First-principles data

PET-OMat-S (machine-learned potential) run on Ba2CoAuN2 (Pmmm) finished: volume = 20.6 Å³ per atom
DFT-r2SCAN run on TaTi3Si4C8 (#160), at 4 GPa finished: volume = 11.6 Å³ per atom
optPBE-vdW run on Ir5Ag (#123) finished: volume = 15.2 Å³ per atom
PET-OMAD-S (machine-learned potential) run on Ti8InC4 (#87) finished: volume = 13.4 Å³ per atom
r2SCAN+D3(BJ) run on β-GaSe (#194), +0.5% uniaxial strain along [0001] finished: volume = 24.6 Å³ per atom; vs measured: unstrained GaSe (P63/mmc): volume = 24.13 Å³/atom (diffraction)
DFT-PBEsol run on Sn3S2Se (#15) finished: volume = 24.5 Å³ per atom
DFT-r2SCAN run on RbKPb2P2 (#156) finished: volume = 32.4 Å³ per atom
PET-OMAD-S (machine-learned potential) run on CsKNa2Mg4Bi4 (I4mm) finished: volume = 33.3 Å³ per atom